| Compound | Space group | System | Method | Remark | Result | experiment |
|---|---|---|---|---|---|---|
| Cs3Ag7 | Cmmm | - | r²SCAN | - | phonon-limited resistivity along the most conductive direction at 300 K 34.58 micro-ohm cm | - |
| Li₈SrAl₄ | I4/mmm | - | r²SCAN | - | rms Fermi velocity 6.55 10⁵ m/s; plasma frequency ωp along a 3.88 eV; intraband plasma frequency for b-axis polarisation 3.88 eV; ωp (E ∥ c) 5.24 eV | - |
| cubic BaSnO₃ | Pm-3m | - | r2SCANh | - | εs 17 | static permittivity 17 (perovskite) |
| NiMnP₂O₇ | C2 | - | r2SCAN+U | without scattering by spins | κL along a at 300 K (BTE, r2SCAN+U) 1.98 W m⁻¹ K⁻¹; lattice thermal conductivity along the b axis at 300 K (BTE, r2SCAN+U) 1.96 W m⁻¹ K⁻¹; lattice thermal conductivity along the c axis at 300 K (BTE, r2SCAN+U) 2.45 W m⁻¹ K⁻¹; r2SCAN+U Boltzmann-transport lattice thermal conductivity κl along the highest-κ direction at 300 K 2.52 W m⁻¹ K⁻¹; r2SCAN+U BTE mean phonon thermal conductivity at 300 K neglecting phonon-isotope scattering 2.15 W m⁻¹ K⁻¹ | - |
| Mg3ZnS4 | Pmn21 | temperature: 300 | r2SCAN+rVV10 | - | phonon thermal conductivity κph in the direction where it is highest, from the Boltzmann equation with r2SCAN at 300 K 14.44 W m⁻¹ K⁻¹; average LTC at 300 K excluding isotope scattering, from r2SCAN Boltzmann transport calculations 14.15 W m⁻¹ K⁻¹; τ_4ph⁻¹/τ_tot⁻¹ for heat-carrying modes (r2SCAN-BTE, T = 300 K) 9.8 %; phonon MFP at 50% of cumulative κL at 300 K from the Boltzmann transport equation with r2SCAN 89.4 nm; κ_lat along the a axis at 300 K from the phonon Boltzmann equation in r2SCAN 14.00 W m⁻¹ K⁻¹; b-axis lattice thermal conductivity at 300 K from the Boltzmann transport equation with r2SCAN 12.15 W m⁻¹ K⁻¹ | - |
| Sn4Se3S | Pmn21 | - | the Bethe-Salpeter equation for an X-ray absorption spectrum (on r2SCAN's bands) | - | σ_abs at the first S K-edge XAS peak (BSE) 0.37 Mb | - |
| rock salt SrPo | - | - | AMSET without the carriers' screening of phonons (r2SCAN's bands fitted to HSE06's, with spin-orbit coupling) | - | n-type carrier mobility at 900 K computed with AMSET 14 cm²/Vs; n-type PF_max at 900 K calculated with AMSET 16.1 μW/(cm K²); AMSET-predicted Seebeck coefficient α at 900 K for 10¹⁹ cm⁻³ electron doping -434 uV/K; peak dimensionless figure of merit for electron carriers at 900 K with an assumed phonon thermal conductivity κph 0.82; μe (AMSET, 900 K, second-best axis) 14 cm²/Vs; polar optical phonon scattering rate of electrons in the pure crystal at 900 K 332.7 per ps | - |
| HgZnS2 | P-4m2 | - | HSE06+D3 | - | net spin moment 0.0 μB/atom | - |
| Ag₁₀Si₄O₁₃ | P-1 | - | r²SCAN | - | net spin moment 0.0 μB/atom | - |
| Sr₂LaNbO₆(112) slab | P2₁/c | - | r²SCAN | - | specific surface energy 0.9 J/m2 | - |
| Zn₃BeSe₄ | P-43m | - | r²SCAN | - | bulk modulus B0 68 GPa | - |
| BaFe₂O₄ | Cmc2₁ | - | Boltzmann equation in r2SCAN+U | - | wave-like tunneling fraction of the lattice thermal conductivity at 300 K from the Boltzmann transport equation with r2SCAN+U 14.90 %; average phonon linewidth-to-frequency ratio at 300 K from the Boltzmann transport equation with r2SCAN+U 2.59 % | - |
| BaSbAs | P2₁/m | - | r²SCAN | - | rms Fermi velocity 5.54 10⁵ m/s; plasma frequency ωp along a 2.41 eV; intraband plasma frequency for b-axis polarisation 4.05 eV; ωp (E ∥ c) 0.97 eV | - |
| CaCu3S3 | R-3 | - | HSE | - | calculated energy gap 0.0 eV | - |
| HfV₂O₆ | Pbcn | element: O | harmonic phonons (r2SCAN+U, with PBEsol+U's Born charges) | - | RMS displacement of O along one axis at 0 K (r2SCAN+U) 0.0533 Å; RMS displacement of O along one axis at 298 K (r2SCAN+U) 0.072 Å | - |
| Al₂Si | Fm-3m | - | r²SCAN | - | calculated density 2.49 g/cm³; decomposition energy (negative if stable) 253 meV/atom; E_coh per atom 3.70 eV/atom; DOS at EF 0.39 per eV per atom | - |